Simulation summary

## NbVC2 [#166]
PBEsol results
D(E) averaged from about 0.2 eV below to about 0.2 eV above E_F: 0.445 states/eV per atom
average Fermi velocity: 4.716 10⁵ m/s

## ordered GeSe0.5Te0.5 [#8]
HSE06@PBE results
calculated energy gap: 0.63 eV

## CoNi4Si10 [#12]
MACE-MPA-0 (machine-learned potential) results
remark: without LO-TO splitting
highest Γ-point phonon frequency: 343 cm⁻¹

## Ti2Mo2CN [#119]
r2SCAN results
average volume per atom: 12.6 A^3/atom

## InGaAl2SbAs3 [#38]
PBEsol results
crystallographic density D_x: 4.742 g/cc
mean NN distance: 2.497 Å
length of lattice vector a: 4.166 Å
lattice constant b: 8.354 Å
c: 11.77 Å
average nearest-neighbor distance at the 4-coordinate Sb site: 2.635 Å

## FeMnB2 [#119]
PBEsol results
magnetic moment per atom: 0.73 μB per atom
experiment: FeMnB2 (alloy, Pnma): saturation moment per atom = 0.6816 μB (magnetometry)

## Mg2CdZn3O6 [#156]
PBE results
average volume per atom: 10.5 A^3/atom

## InGaSSe [#187], under biaxial strain of -1% in the (0001) plane
PET-MAD-S 1.6+D3(BJ) (machine-learned potential) results
elastic strain energy: 1.713 meV atom⁻¹
half-trace of the in-plane stress tensor (compression negative): -1.113 GPa

## CsF, two-dimensional structure
r2SCAN results
ionization potential (IP): 5.45 eV

## TaWS2Se2 [P3m1], +1.2% biaxial strain in the (0001) plane
PBE+D3(BJ) results
D(E) averaged from about 0.2 eV below to about 0.2 eV above E_F: 0.431 states/eV per atom
elastic strain energy: 4.148 meV atom⁻¹
half-trace of the in-plane stress tensor (compression negative): 2.885 GPa

## V5B2Si [#140]
r2SCAN+rVV10 results
D(E) averaged from about 0.4 eV below to about 0.4 eV above E_F: 0.428 states/eV per atom

## ordered Ga0.5Al0.5N [#156], under biaxial strain of +1.5% in the (0001) plane, other dimensions fixed
MACE-MPA-0+D3(BJ) (machine-learned potential) results
elastic strain energy: 6.796 meV atom⁻¹
half-trace of the in-plane stress tensor (compression negative): 6.401 GPa

## RuIr [#187], under biaxial strain of -3.6% in the (0001) plane
PBEsol results
remark: doubtful
elastic strain energy: 92.84 meV atom⁻¹

## beta-HgS [F-43m]
PBEsol+D3(BJ) results
Voigt–Reuss–Hill shear modulus: 12.85 GPa
polycrystalline Young's modulus (Hill): 36.20 GPa
single-crystal elastic constant C11: 74.54 GPa
single-crystal elastic constant C12: 61.86 GPa
single-crystal elastic constant C44: 20.54 GPa
Poisson's ratio (Hill): 0.409
experiment: C11 = 81.3 GPa (β, 300 K), C12 = 62.2 GPa (cubic), C44 = 26.4 GPa (β, 300 K)

## NaPBr4 [Cmcm]
PBE+D3(BJ) results
formation energy from the elements: -0.78 eV atom⁻¹

## IrNi3Si4 [#9], [001] axis strained uniaxially by +1.6%
r2SCAN results
average volume per atom: 12.7 A^3/atom

## tetragonal Sr2MgWO6, [001] axis strained uniaxially by +1%
LDA results
elastic strain energy: 0.720 meV atom⁻¹
uniaxial normal stress (compression negative): 2.079 GPa

## YAl2N3 [#164], keeping the YSc2N3 lattice
PBE results
calculated energy gap: 1.09 eV

## ordered In0.2Ga0.8N [#160]
PET-OMAD-S (machine-learned potential) results
formation energy from the elements: -0.44 eV atom⁻¹

## In2O3 [P-3m1]
PBEsol results
remark: without LO-TO splitting
highest Γ-point phonon frequency: 518 cm⁻¹
experiment: In2O3 (cubic bixbyite, Ia-3): highest zone-centre phonon = 636.2 cm⁻¹ (single crystal, 10 K, Raman spectroscopy)

## Cd4HgS5 [I-4m2], +1.5% shear strain between [100] and [001]
PBE results
hole effective mass (harmonic mean over directions): 0.243 m₀
elastic strain energy: 0.469 meV atom⁻¹
shear stress τ: 0.379 GPa

## TaMo3S5Se3 [P3m1]
r2SCAN+D3(BJ) results
average volume per atom: 19.2 A^3/atom

## BaCaHf2O6 [#6]
LDA results
remark: doubtful
lattice parameter β (conventional cell): 90.10 deg

## anatase TiO2 [#141], [110] axis strained uniaxially by +1%
Buckingham (force field) results
average volume per atom: 11.4 A^3/atom
experiment: unstrained TiO2 (I41/amd): volume = 12.01 Å³/atom (diffraction)

## SnSiO4 [P21]
PBE0@PBE results
calculated direct band gap: 5.138 eV

## ordered Hf0.25Zr0.75N [#221]
PBE results
formation energy from the elements: -1.74 eV atom⁻¹

## orthorhombic MgGeN2, under biaxial strain of +2% in the (100) plane
optB88-vdW results
average volume per atom: 12.5 A^3/atom

## Sn2Ge2Se5S3, two-dimensional structure, biaxial strain ε_∥ = -1.2%
GLLB-SC results
m_e*: 0.37 m₀

## Cd5Hg5S2Se8 [Cm]
PET-MAD-S 1.6 (machine-learned potential) results
Voigt–Reuss–Hill shear modulus: 13.64 GPa
polycrystalline Young's modulus (Hill): 37.41 GPa

## Cd3FeC4O12 [#2]
PBE+U results
length of lattice vector a: 4.927 Å
lattice constant b: 4.944 Å
c: 11.28 Å

## GeSi2C3 [#186], keeping the TiSi2C3 lattice
PBEsol results
hole effective mass (harmonic mean over directions): 0.544 m₀

## Sn2GeC [#115], under biaxial strain of -2% in the (001) plane
PBEsol results
D(E) averaged from about 0.2 eV below to about 0.2 eV above E_F: 0.223 states/eV per atom
average Fermi velocity: 4.086 10⁵ m/s
elastic strain energy: 7.177 meV atom⁻¹
half-trace of the in-plane stress tensor (compression negative): -2.620 GPa